DFT results

| formula | symmetry | case | functional | remark | result | measured |
|---|---|---|---|---|---|---|
| SrCaNCl | No. 160 | - | DFT-r2SCAN | without LO-TO splitting | highest Γ-point phonon frequency 418 1/cm | - |
| LaAlPAs | No. 115 | on the lattice of InAlPAs | MGGAC | - | calculated VBM–CBM gap 0.00 eV | - |
| K2CdSiS4 | C2 | - | DFT-r2SCAN | doubtful | hole effective mass (harmonic mean over directions) 2.553 m₀ | - |
| TiRu$_3$ | No. 221 | - | HISS+SOC | - | lowest zone-centre optic mode frequency (negative when imaginary) 112.5 1/cm | - |
| cubic antiperovskite Li$_3$SH | - | - | DFT-PBEsol | - | volume 10.7 Å³ per atom | - |
| B2 BaTe | - | - | DFT-PBEsol | - | calculated minimum direct band gap 0.925 eV | - |
| Mo$_2$Si$_3$C$_5$ | No. 160 | - | PET-OMat-S (machine-learned potential) | without LO-TO splitting | highest Γ-point phonon frequency 821 1/cm | - |
| CaPb$_2$WO$_6$ | No. 12 | - | DFT-PBEsol | - | ΔE$_f$ -2.04 eV per atom | - |
| NiAs-type AuSn | - | +0.5% uniaxial strain along [0001] | PET-MAD-S 1.6 (machine-learned potential) | - | volume 23.0 Å³ per atom | unstrained AuSn (P63/mmc): volume = 22.35 Å³/atom (diffraction) |
| VAs$_4$ | No. 15 | - | DFT-HSE06 | - | calculated VBM–CBM gap 0.00 eV | - |
| B20 MnSi | No. 198 | +2.25% biaxial strain in the (001) plane, other dimensions held | DFT-PBEsol | - | lowest zone-centre optic mode frequency (negative when imaginary) 200.1 1/cm | - |
| LaY3Pd4O10 | Pm | -2.4% biaxial strain in the (001) plane | DFT-PBEsol | - | calculated minimum direct band gap 1.547 eV | - |
| GeS$_2$ | No. 72 | on the lattice of SiS2 | r²SCAN+D3(BJ) | without LO-TO splitting | highest Γ-point phonon frequency 474 1/cm | - |
| In$_2$AlBSb$_4$ | No. 111 | - | DFT-r2SCAN | - | ΔE$_f$ 0.04 eV per atom | - |
| MnFe$_2$Rh | No. 139 | - | DFT-PBEsol | doubtful | volume 11.8 Å³ per atom | - |
| MgNiO$_2$ | No. 123 | - | OFR2 | - | magnetic moment 0.50 μB per atom | - |
| HfZrCSb | No. 187 | - | PET-OMat-S (machine-learned potential) | - | bulk modulus K 137 GPa | - |
| Ga$_3$AlPSb$_3$ | No. 8 | - | r²SCAN+D4 | - | hole effective mass (harmonic mean over directions) 0.127 m₀ | - |
| Ti$_4$ZrS$_5$Se$_5$ | No. 156 | - | r²SCAN+rVV10 | - | cell length a 3.533 angstrom; cell parameter along the c axis 29.67 angstrom; D$_{calc}$ 4.337 g/cc; nearest-neighbor distance averaged over all atoms 2.502 angstrom | - |
| Ta$_2$NbSi$_2$C$_5$ | No. 156 | - | DFT-HSE06 | - | ΔE$_f$ -0.01 eV per atom | - |
| Cu2CaGeTe4 | I-42m | -2.4% biaxial strain in the (100) plane | DFT-HSE06 | without LO-TO splitting | highest Γ-point phonon frequency 240 1/cm | - |
| Sc$_2$SiGeSe$_6$ | No. 146 | -4.5% biaxial strain in the (0001) plane | DFT (LDA) | - | strain energy 37.85 meV/atom; avg. in-plane stress (+ = tension) -6.166 GPa | - |
| ZrNbN$_2$ | No. 51 | on the lattice of TaNbN2 | DFT-PBEsol | - | electrical resistivity at 300 K 17.2 micro-ohm cm | - |
| TiRh$_2$Ge$_2$ | No. 139 | +1% biaxial strain in the (001) plane | PET-OMat-S (machine-learned potential) | - | strain energy 1.945 meV/atom; avg. in-plane stress (+ = tension) 1.867 GPa | - |